First-principles data

HSE06 hybrid DFT run on potassium barium antimonide KBaSb (space group P4/nmm) finished: calculated minimum vertical band gap = 1.382 eV, median energy of optical transitions = 3.648 eV
TPSS run on cesium hydrosulfide (space group P2₁/m) finished: calculated minimum vertical band gap = 3.577 eV
r2SCAN meta-GGA run on K₂TlPBr₆ (space group R-3) finished: calculated minimum vertical band gap = 1.649 eV
DSH run on AuS₂Cl (space group C222₁) finished: calculated minimum vertical band gap = 2.154 eV
HISS+SOC run on cesium sodium mercury fluoride CsNaHgF₆ (space group P312) (remark: doubtful) finished: calculated minimum vertical band gap = 1.420 eV
HSE06 hybrid DFT run on BaSiS₃ (space group C2/m), in the BaSiSe₃ lattice finished: calculated minimum vertical band gap = 4.196 eV
HSE06 hybrid DFT run on magnesium cadmium telluride MgCdTe₂ (space group P-4m2), at a pressure of 1 GPa finished: calculated minimum vertical band gap = 2.397 eV
rev-vdW-DF2 run on AgPbTeF (space group P4/nmm), at a pressure of 6 GPa finished: calculated minimum vertical band gap = 1.593 eV
HSE06 hybrid DFT run on silver bismuth fluoride Ag₅BiF₈ (space group C2/m) finished: calculated minimum vertical band gap = 3.314 eV
DFT (PBEsol) run on hafnium(IV) nitride (space group C2/m) finished: calculated minimum vertical band gap = 0.937 eV [expt.: Hf3N4 (cubic (c-Hf3N4), I-43d): band gap = 1.8 eV]
rev-vdW-DF2 run on Ge₂SeTe (space group R3m), +1% (0001) biaxial strain finished: calculated minimum vertical band gap = 1.022 eV
evGW0@PBEsol run on mercury bismuth fluoride HgBi₂F₈ (space group C2/m) finished: calculated minimum vertical band gap = 5.959 eV
HLE17 run on w-BN (space group P63mc), +0.75% shear strain between [11-20] and [1-100] finished: calculated minimum vertical band gap = 9.407 eV [expt.: BN (hexagonal layered, P63/mmc): smallest direct gap = 6.36 eV (film, 300 K, photocurrent excitation spectroscopy)]
HSE06 hybrid DFT run on GeS2 (space group I-42d), +3% biaxial strain in the (001) plane, other dimensions held finished: calculated minimum vertical band gap = 3.814 eV, strain energy = 5.412 meV/atom, avg. in-plane stress (+ = tension) = 1.101 GPa
PBE0 run on CsBaCO3F (space group P-6m2) finished: calculated minimum vertical band gap = 6.665 eV
evGW0@PBEsol run on zinc indium selenide (space group P-42m), +2% (001) biaxial strain finished: calculated minimum vertical band gap = 1.691 eV [expt.: unstrained ZnIn2Se4 (phase not stated): smallest direct gap = 2.0 eV]
DSH run on Ge3S5Se (space group Cm), +2% biaxial strain in the (001) plane finished: calculated minimum vertical band gap = 1.317 eV
HSE06 hybrid DFT run on La₂Ga₂O₂Se₃S (space group Pmc2₁) finished: calculated minimum vertical band gap = 2.717 eV
r2SCAN-L run on IrPTe (space group Pmn21) finished: calculated minimum vertical band gap = 1.300 eV
HSE06 hybrid DFT run on tetragonal silver gallium sulfide, ε = +1.5% along [001], all other strain components zero finished: calculated minimum vertical band gap = 2.182 eV, strain energy = 1.187 meV/atom, longitudinal stress in uniaxial tension (+) or compression (−) = 1.159 GPa [expt.: unstrained AgGaS2 (chalcopyrite, I-42d): band gap = 2.75 eV]
B1WC run on francium rubidium silver arsenide FrRb₂Ag₃As₂ (space group R-3m) finished: calculated minimum vertical band gap = 2.030 eV
HSE06 hybrid DFT run on SrPbSO6 (space group P312), on the lattice of CaPbSO6 finished: calculated minimum vertical band gap = 3.545 eV
GW (G0W0 from r2SCAN) run on Hg2Be3S5 (space group R3m) finished: calculated minimum vertical band gap = 1.956 eV
HSE06 hybrid DFT run on cadmium mercury zinc sulfide Cd₂Hg₂ZnS₅ (space group I-4m2), -1% (001) biaxial strain finished: calculated minimum vertical band gap = 1.471 eV, strain energy = 0.873 meV/atom, avg. in-plane stress (+ = tension) = -0.576 GPa
HSE06 hybrid DFT run on Cs2HgSe2 (space group I4/mmm) finished: calculated minimum vertical band gap = 2.723 eV [expt.: Cs2HgSe2 (Pbam): optical gap = 2.9 eV (powder, diffuse reflectance onset)]
v2-sregTM run on lanthanum gold sulfide LaAuS₂ (space group C2/m) finished: calculated minimum vertical band gap = 1.737 eV
DFT (PBEsol) run on rhombohedral ScCuO₂ finished: calculated minimum vertical band gap = 2.208 eV [expt.: optical gap = 3.88 eV (3-layer polytype, powder, UV-vis absorption spectra)]
PBEsol+D3 run on Cs₄Na₂Li₂TeSe₃ (space group Fmm2), at a pressure of 6 GPa finished: calculated minimum vertical band gap = 2.131 eV
HSE06 hybrid DFT run on BaIn2PbCl6 (space group R3) finished: calculated minimum vertical band gap = 4.285 eV, harmonic mean of the directional hole effective masses = 3.711 mₑ, isotropic shear modulus μ (Hill approximation) = 4.21 GPa, Young's modulus (Voigt–Reuss–Hill average) = 11.38 GPa, elastic tensor component C11 = 21.30 GPa, elastic tensor component C12 = 13.83 GPa
optB88-vdW run on CSi₅ (space group C2/m) (remark: doubtful: the gap is so narrow that the bands may be crossed or inverted) finished: calculated minimum vertical band gap = 0.029 eV
r2SCAN+SOC run on RbKSb₂S₄ (space group C2), (001) in-plane biaxial strain of +1.6%, no out-of-plane cell relaxation finished: calculated minimum vertical band gap = 1.951 eV
PBEsol0 run on tin disulfide (space group R-3m), +4.5% [1-100] uniaxial strain finished: calculated minimum vertical band gap = 2.972 eV [expt.: unstrained SnS2 (CdI2 type, P-3m1): smallest direct gap = 2.88 eV (single crystal, forbidden direct transitions, optical absorption)]